At the HSE level, ZnCd2Te3 in Cc, no. 9 shows a calculated bandgap energy of 1.76 eV. At the G₀W₀@HSE06 with spin-orbit coupling level, Rb3AlO3 in C2/m (start: HSE06) shows a calculated bandgap energy of 5.87 eV. At the r²SCAN level, trisodium vanadate in Pnma, no. 62 shows a calculated bandgap energy of 4.38 eV. According to HSE, Y2ScAlO6 in Cmc21 has a calculated bandgap energy of 6.15 eV. At the HSE level, La2Ce2O7 in Fd-3m shows a calculated bandgap energy of 4.02 eV. According to HSE, antimony(V) oxide in P2_1/c, no. 14 has a calculated bandgap energy of 2.72 eV. Measurements on Sb2O5 (phase not stated) find a band gap of 3.0 eV (anodic passive film on the metal). According to HSE, Al4MgGeN6 in P2_1, no. 4 has a calculated bandgap energy of 4.89 eV. According to r²SCAN+U, AgV2O6 in Pbcn has a calculated bandgap energy of 0.61 eV. At the HSE level, Pd7Se4 in P-43m, no. 215 shows a calculated bandgap energy of 0.00 eV. According to HSE, cadmium thioaluminate in P-3m1, no. 164 has a calculated bandgap energy of 2.47 eV. In experiments on CdAl2S4 (I-4), the band gap is 3.82 eV (single crystal, 295 K, transmittance and reflectance). According to HSE, TiInSc7Mg2Te14Se2 in R3m, no. 160 has a calculated bandgap energy of 0.50 eV. According to HSE, Nd8TaO4(AsO4)7 in P1 (remark: 4f levels left out) has a calculated bandgap energy of 6.12 eV. According to r²SCAN, Cu3Te2 in P2_1/m, no. 11 has a calculated bandgap energy of 0.00 eV. According to HSE, trichlorosulfonium tetrachloroaluminate in Pc, no. 7 has a calculated bandgap energy of 4.02 eV. At the DD-RSH-CAM with spin-orbit coupling level, MgGa2Te4 in I-4 shows a calculated bandgap energy of 2.26 eV. According to r²SCAN+U, Ni3As4O8 in P-421c has a calculated bandgap energy of 1.86 eV. According to HSE, Al2Ga4O9 in C2/m, no. 12 has a calculated bandgap energy of 4.73 eV. According to DD-r²SCANH with spin-orbit coupling, Al2MgGeAs4 in I-42m, no. 121 has a calculated bandgap energy of 1.87 eV. According to HSE, LiMg2AlS4 in Pmn21 has a calculated bandgap energy of 4.95 eV. At the HSE level, Ca12Hf5GeO24 in P-1 shows a calculated bandgap energy of 5.06 eV. At the HSE level, MoYS3 in P-31m, no. 162 shows a calculated bandgap energy of 2.15 eV. According to HSE, Pb4BiMg2Nb3O20 in Cm has a calculated bandgap energy of 1.07 eV. At the HSE level, KYH4 in R-3m shows a calculated bandgap energy of 1.26 eV. At the HSE level, KSiTe in Fm-3, no. 202 shows a calculated bandgap energy of 1.23 eV. At the r²SCAN+U level, molybdenum sesquioxide in R-3c, no. 167 shows a calculated bandgap energy of 3.40 eV. At the HSE level, SnRhLa in P-62m, no. 189 shows a calculated bandgap energy of 0.00 eV. Measurements on it find a band gap of 0 eV (a metal, no gap). According to GGA-PBEsol, In2Rh2Zr3 in I4/mmm, no. 139 has a calculated bandgap energy of 0.00 eV. According to HSE, ZrPtBa3Se3S3 in Cc, no. 9 has a calculated bandgap energy of 2.30 eV. At the HSE level, lithium bismuthate in R3c, no. 161 shows a calculated bandgap energy of 1.84 eV. Experimentally, LiBiO3 (Pccn) has an optical gap of 1.8 eV (diffuse reflectance). At the r²SCAN level, LaKTeO5 in Pnma, no. 62 shows a calculated bandgap energy of 2.27 eV. At the HSE level, TaGaF6 in P1, no. 1 shows a calculated bandgap energy of 5.37 eV. According to r²SCAN+U, MnCoO4 in C2/c, no. 15 has a calculated bandgap energy of 1.61 eV.